When Sn4ZnSe5 [I4/mmm] is calculated with BLYP, the atomic volume is 29.5 Å³ per atom.

In the lab, YNi5 (P6/mmm) shows a volume of 13.65 Å³/atom (diffraction). When YNi5 [P6/mmm] is calculated with SevenNet-l3i5 (machine-learned potential), the atomic volume is 13.6 Å³ per atom.

We ran MACE-MPA-0 (machine-learned potential) on Cd2GeSiO6 [R3] and found that its single-crystal elastic constant C44 is 28.56 GPa, its Poisson's ratio from the Hill-averaged bulk and shear moduli is 0.340, its polycrystalline longitudinal sound velocity is 6.016 km s⁻¹, its transverse sound velocity vt of the polycrystalline aggregate is 2.965 km s⁻¹ and its ΘD (elastic) is 442.0 K.

When Zn5S2Se2Te [I-4m2] (uniaxial strain ε = +2% along [001]) is calculated with DFT (PBEsol), the minimum optical phonon frequency ω_min at the Γ point (imaginary modes negative) is 40.44 cm-1.

When a 2D sheet of Sb2S3 (uniaxially strained by +0.8% along a shortest lattice vector) is calculated with SCAN, the valence band maximum below the vacuum level is 6.10 eV.

When tetragonal ZrO2 (uniaxial strain ε = +1% along [001]) is calculated with DFT (PBEsol), the E(ε) − E(0) is 0.840 meV per atom and the σ_uniaxial (tensile > 0) is 2.878 GPa.

When thortveitite-type Mg2As2O7 [C2/m] is calculated with HSE06@PBE, the theoretical Eg^dir is 5.322 eV.

We ran DFT (r2SCAN) on GaAlN2 [R3m] and found that its conduction-band effective mass is 0.24 m_0.

We ran PBE+D3(BJ) on W2Mo2SeTe7 [Pm] (+1% (001) biaxial strain) and found that its d_max from W to its first coordination shell is 2.880 Å and its strain along the (001) plane normal is -1.291 %.

When K4NaCl5 [I4/m] (at 4 GPa) is calculated with DFT (PBE), the εs is 4.9.

Measurements on unstrained MgCo6P4 (P-6m2) find a = 6.609, c = 3.38 Å (diffraction). When MgCo6P4 [P-6m2] (-1% uniaxial strain along [0001]) is calculated with DFT (r2SCAN), the a is 6.520 Å, the unit-cell parameter c is 3.303 Å, the density is 6.852 g/cc, the mean nearest-neighbour distance is 2.256 Å, the shortest Mg–neighbor distance in the first coordination shell is 2.673 Å and the d_max from Mg to its first coordination shell is 2.789 Å.

We ran DFT (r2SCAN) on W2MoGe3Si3 [I4mm] (-1% (001) biaxial strain) and found that its a is 3.234 Å, its unit-cell parameter c is 24.11 Å, its density is 10.09 g/cc, its mean nearest-neighbour distance is 2.612 Å, its shortest W–neighbor distance in the first coordination shell is 2.601 Å and its d_max from W to its first coordination shell is 2.825 Å.

We ran DFT (PBEsol) on HfV3N4 [Pm-3m] and found that its atomic volume is 9.3 Å³ per atom.

When BaSrZr2O6 [Amm2] (uniaxially strained by +2.4% along [001], zero transverse strain) is calculated with SevenNet-0 (machine-learned potential), the E(ε) − E(0) is 5.793 meV per atom and the σ_uniaxial (tensile > 0) is 4.936 GPa.

When Zn2SnGeO6 [R3] (uniaxial strain ε = -1.5% along [0001]) is calculated with DFT (PBEsol), the mean ε_trans is 0.378 %.

As measured, unstrained NiFe (P4/mmm) has a volume of 11.49 Å³/atom (diffraction). When NiFe [R-3m] (+1% (0001) biaxial strain) is calculated with EAM (force field), the atomic volume is 10.8 Å³ per atom.

We ran rev-vdW-DF2 on Na2TiMoO6 [R3] (+3% (0001) biaxial strain) (remark: doubtful) and found that its directional harmonic mean hole mass ⟨1/mh*⟩⁻¹ is 2.149 m_0.

We ran DFT (LDA) on ScGa2AlSe6 [R3] and found that its single-crystal elastic constant C13 is 53.04 GPa, its single-crystal elastic constant C33 is 119.6 GPa, its single-crystal elastic constant C44 is 23.10 GPa, its Poisson's ratio from the Hill-averaged bulk and shear moduli is 0.347, its polycrystalline longitudinal sound velocity is 4.607 km s⁻¹ and its transverse sound velocity vt of the polycrystalline aggregate is 2.232 km s⁻¹.

We ran DFT (PBE) on Al2NP [P-4m2] and found that its atomic volume is 15.0 Å³ per atom.

We ran DFT (r2SCAN) on Cs2In2Fe2O7 [P-31m] and found that its largest local spin magnetic moment μ_spin is 4.130 Bohr magnetons.

When Co2PtPdSi4 [Pm] is calculated with DFT (PBE), the DOS near EF (about ±0.2 eV) is 0.260 states/eV per atom.

We ran PET-MAD-S 1.6 (machine-learned potential) on Ti3AlC2 [P63/mmc] (+1% biaxial strain in the (0001) plane) and found that its E(ε) − E(0) is 2.841 meV per atom and its direction-averaged in-plane stress σip (positive for tension) is 3.553 GPa.

Measurements on LiBiO3 (Pccn) find a band gap of 1.63 eV. When LiBiO3 [R-3] is calculated with DFT (PBE), the theoretical Eg^dir is 1.419 eV.

We ran DFT (r2SCAN) on AgInOS [P3m1] (at 2 GPa) and found that its DOS near EF (about ±0.2 eV) is 0.390 states/eV per atom and its average electron speed at the Fermi level is 2.755 10⁵ m/s.

When Na2NbBiO6 [R3] is calculated with MACE-MPA-0 (machine-learned potential) (remark: without LO-TO splitting), the maximum zone-center phonon frequency (no LO-TO splitting) is 668 cm-1.

We ran DFT (LDA) on TiSiO4 [Cmmm] and found that its directional harmonic mean hole mass ⟨1/mh*⟩⁻¹ is 1.778 m_0, its arithmetic mean of the Voigt and Reuss shear moduli is 152.7 GPa and its Hill-averaged Young's modulus is 386.6 GPa.

We ran DFT (PBE) on ZrAlCSi [R3m] and found that its atomic volume is 14.7 Å³ per atom.

We ran DFT (PBEsol) on TaNiAl2 [I-4m2] (uniaxial strain ε = -4.5% along [001]) and found that its DOS near EF (about ±0.2 eV) is 0.760 states/eV per atom and its average electron speed at the Fermi level is 3.091 10⁵ m/s.

We ran PBE+D3(BJ) on Cd3Bi2S2Cl8 [C2/m] and found that its density is 4.694 g/cc, its mean nearest-neighbour distance is 2.612 Å, its a is 12.97 Å, its unit cell dimension b is 7.548 Å, its unit-cell parameter c is 9.110 Å and its β (conventional cell) is 119.0 °.

We ran AM05 on HfSnO4 [P-4m2] and found that its atomic volume is 11.3 Å³ per atom.

When ZrNbSi2 [Pmc21] is calculated with PBE+rVV10L (remark: doubtful: it includes the strain energy of another functional's geometry), the ΔHf is -0.76 eV atom⁻¹.

When Nb2SSe2Te [P3m1] is calculated with rev-vdW-DF2, the DOS near EF (about ±0.2 eV) is 1.020 states/eV per atom.